Computed values

| Formula | Space group | Method | Result | experimental value |
|---|---|---|---|---|
| triclinic AgCdF5 | P-1 | r²SCAN | net magnetic moment μ 0.00 μ_B/atom | - |
| orthorhombic Rb2AgF5 | F222 | r²SCAN | net magnetic moment μ 0.00 μ_B/atom | - |
| monoclinic RbFeTe2O8 | C2/m | r2SCAN+U | volume 16.8 Å³ per atom | - |
| orthorhombic AcTe2S | Cmcm | r2SCAN+rVV10 | volume 30.4 Å³ per atom | - |
| KCoO2 | Cmcm | r2SCAN+rVV10 | volume 16.7 Å³ per atom | KCoO2 (P4/nmm): volume = 14.36 Å³/atom (diffraction) |
| rhombohedral (C3N3Cl3)(CCl4) | R3m | r2SCAN+D4 | calculated smallest direct band-gap energy Eg,dir 4.45 eV | - |
| orthorhombic lithium metaborate | Pca2_1 | an optimally tuned hybrid | calculated Eg 11.92 eV | LiBO2 (P21/c): optical gap = 7.56 eV (vacuum-UV transmission cutoff) |
| tetragonal Ba2PdO4 | I4/mmm | r²SCAN | density ρ 6.78 g cm⁻³; cohesive energy (E_coh) 4.77 eV/atom; density of states at the Fermi level 0.53 per eV per atom | - |